We ran DFT (r2SCAN) on N$_2$Y$_3$ (space group R$\bar{3}$m) and found that its bulk modulus is 100 GPa.
We ran DFT (r2SCAN) on the (1 0 0) surface plane of HoRuSi$_2$ (space group P2$_1$/m) and found that its surface energy is 1.54 J/m².
We ran Boltzmann equation in r²SCAN+U on Mn$_2$O$_6$Pb (space group P$\bar{3}$1m) (remark: without scattering by spins) and found that its ratio of the lattice thermal conductivity in r2SCAN+U at 300 K in the best direction to that in the worst is 1.12, its lattice thermal conductivity in r2SCAN+U at 300 K in the worst direction is 17.02 W/(m K) and its mean lattice thermal conductivity at 300 K by the Boltzmann equation in r2SCAN+U is 18.44 W/(m K).
When O$_2$Sb$_2$Sr$_5$ (space group Ima2) is calculated with r²SCAN+rVV10, the formation energy is -2.04 eV per atom.
We ran DFT (r2SCAN) on Bi$_3$Se$_4$ (space group R$\bar{3}$m) and found that its magnetic moment is 0.00 μB per atom.
We ran optB86b-vdW on diyttrium carbide electride and found that its density is 4.67 g/cm³.
We ran hybrid DFT (HSE06) on HgF (mercurous fluoride) (space group I4/mmm) and found that its theoretical band gap is 2.16 eV.
We ran HSEsol on CdCsErTe$_3$ (space group Cmcm) (remark: 4f moments left out) and found that its magnetic moment is 0.00 μB per atom.
We ran hybrid DFT (HSE06) on F$_6$MnZn (space group R$\bar{3}$) and found that its theoretical band gap is 4.85 eV.
We ran DFT (r2SCAN) on CN$_4$Th$_2$ (space group P$\bar{3}$m1) and found that its formation energy is -1.47 eV per atom.
When PbSc$_2$Se$_4$ (space group Pnma) is calculated with r²SCAN+rVV10, the formation energy is -1.59 eV per atom.
We ran DFT (r2SCAN) on the (112) surface of PrZnGa3 (space group I4mm) and found that its surface energy is 0.78 J/m².
We ran hybrid DFT (HSE06) on Ag$_2$Se$_3$SiTeZn (space group Cm) and found that its theoretical least direct gap is 1.18 eV.
When CuGaSeS (space group Cc) is calculated with hybrid DFT (HSE06), the theoretical least direct gap is 1.73 eV. In experiments on CuGaSeS (I-42d), the band gap is 2.08 eV (experimental value quoted from Samanta).
We ran hybrid DFT (HSE06) on cubic indium germanate and found that its theoretical least direct gap is 3.17 eV, its theoretical band gap with spin-orbit coupling is 3.15 eV, its density is 7.05 g/cm³ and its energy above competing phases is 30 meV/atom. Measurements on In2Ge2O7 (C2/m) find a band gap of 4.43 eV.
We ran r²SCAN0, of the electrons alone, at long wavelengths on Ca$_2$GeO$_4$ (calcium orthogermanate) (space group Pnma) and found that its birefringence is 0.041 and its refractive index is 1.668.